First-principles data

## AlInTe₄Zn (I4̄, No. 82)
M05 results
theoretical maximum gap around the Fermi energy: 2.731 eV
theoretical energy of the lowest unoccupied state relative to the highest occupied state: 2.731 eV

## Lu2Si2O7 (P21/c), (010) surface, 5.3 Å film
HSE06 results
theoretical smallest direct gap: 5.139 eV
experiment: bulk Lu2Si2O7 (C2/m): optical gap = 7.15 eV (10 K, exciton peak in synchrotron VUV luminescence excitation)

## manganese aluminum (Pm3̄m, No. 221), Ge-for-Mn substitution, sublattice concentration 1/16
BEEF-vdW results
D(E) averaged from about 0.4 eV below to about 0.4 eV above EF: 0.975 states/eV per atom
spin polarisation in the vicinity of the Fermi level: -66.20 %
total spin moment ms of the cell: 26.84 μB
largest atomic spin magnetic moment: 2.378 μB

## AlGaIn₂NP₃ (Cm, No. 8)
r2SCAN results
excess enthalpy over a mechanical mixture of R3m Ga₃AlNP₃ and R3m In₃AlNP₃: -48.03 meV per atom

## Fe₃Ni₂Pt, (110)-oriented slab, around 7 Å in thickness, indices relative to the ordered structure's axes
PBEsol results
D(E) averaged from about 0.2 eV below to about 0.2 eV above EF: 1.040 states/eV per atom
spin polarisation in the vicinity of the Fermi level: -63.83 %
largest atomic spin magnetic moment: 2.997 μB

## TbRuGa3 (Pm-3m), neutral Tb-on-Ru antisite, 30-atom cell
HSE06 results
total spin moment ms of the cell: 43.14 μB
largest atomic spin magnetic moment: 6.212 μB

## potassium chromium disulfide (R3m, No. 160), neutral O interstitial, 28-atom simulation cell, with respect to the elemental phases
HSE06 results
remark: doubtful: it includes the strain energy of another functional's geometry
defect formation energy: -0.92 eV

## Ag₄B₄SSe₆Te (P1, No. 1)
PBEsol results
mean atomic volume: 18.6 Å³ per atom

## Ti3V3Pt2 (R32)
HSE06 results
theoretical band-gap energy: 0.00 eV

## K2NaAlP2 (Ibam), Sr substituting for K, 1 in 8
r2SCAN results
remark: doubtful: the moment doesn't fit the electron count, so bands are partly filled on this k-mesh
total spin moment ms of the cell: 0.778 μB
largest atomic spin magnetic moment: 0.083 μB

## SeTeZn₂ (Cm, No. 8), S-for-Te substitution (site 2 of 3), sublattice concentration 1/9
BLYP results
remark: doubtful: it includes the strain energy of another functional's geometry
ΔE_sub: -0.62 eV

## FeGaV₂ (Ama2, No. 40), (110) surface, film 5.6 angstroms in thickness
PBEsol results
remark: doubtful
workfunction: 4.49 eV

## BMg₂N₃Zn (P6₃/mmc, No. 194), As-for-N substitution (5-fold site), 16.7% As doping
r2SCAN results
theoretical energy of the lowest unoccupied state relative to the highest occupied state: 0.000 eV

## Ta₁₅W (Pm3̄m, No. 221), Nb-for-Ta substitution (site 1 of 4), sublattice concentration 1/30
PBEsol results
D(E) averaged from about 0.4 eV below to about 0.4 eV above EF: 1.221 states/eV per atom

## GeSc₂Se (R3̄m, No. 166), (101̄0) surface, film 4.4 angstroms in thickness
PBEsol results
D(E) averaged from about 0.2 eV below to about 0.2 eV above EF: 0.680 states/eV per atom

## Al₂Ge₂Yb, (0001)-oriented slab, ~14 Å thick, outermost Al replaced by Ga
r2SCAN results
remark: 4f levels left out
valence band maximum below the vacuum level: 4.53 eV